First-principles data

Mo4S3 [R-3m]
functional: PBE+D3(BJ)
DOS within ~0.2 eV of EF: 0.711 states/eV per atom

WFe [Cmmm, no. 65], -1% [001] uniaxial strain
functional: EAM (force field)
V/N: 13.8 Å3/atom

Y2ScGaN4 [R-3m, no. 166]
functional: r2SCAN
hole effective mass (harmonic mean over directions): 0.595 mₑ

Mg3Cu3As4 [P-43m, no. 215], (001) in-plane biaxial strain of +2%
functional: PBE
DOS within ~0.2 eV of EF: 0.511 states/eV per atom
strain energy: 3.573 meV/atom
mean biaxial stress (tension positive): 1.460 GPa

Hf3Zr5N8 [P-6m2], -1.5% uniaxial strain along [0001]
functional: r2SCAN
unit cell dimension a: 3.175 Å
cell length c: 21.52 Å
theoretical density: 9.754 g/cm³
mean nearest-neighbour distance: 2.267 Å
shortest bond length from Hf to its first coordination sphere: 2.256 Å
first-shell Hf bond distance (max.): 2.258 Å

La2CdSi [Amm2]
functional: WC
mean Fermi velocity ⟨vF⟩: 2.039 10⁵ m/s

InBN2 [P3m1, no. 156], pressure: 4 GPa
functional: HSE06@PBE
computed band gap Eg: 1.89 eV

MnSnSe3 [R3, no. 146], uniaxial [0001] strain of +2%, laterally clamped
functional: PBE
net magnetization: 0.70 μ_B/atom

Rb5Cl4I [P4/mmm], at 1.5 GPa
functional: RPBE
computed band gap Eg: 4.46 eV

demicheleite-(Br) (BiSBr) [Pnma], +0.75% uniaxial strain along [010]
functional: LDA
V/N: 25.9 Å3/atom
observed: unstrained BiSBr (Pnma): volume = 26.00 Å³/atom (diffraction)

Ni3Fe [R-3m, no. 166]
functional: MACE-MPA-0 (machine-learned potential)
ΔEf: -0.01 eV atom⁻¹

Pd4GeTi [P-6m2, no. 187], pressure: 3 GPa
functional: PBEsol
unit cell dimension a: 4.322 Å
cell length c: 5.392 Å
theoretical density: 10.40 g/cm³
mean nearest-neighbour distance: 2.546 Å
shortest bond length from Ti to its first coordination sphere: 2.495 Å
first-shell Ti bond distance (max.): 2.825 Å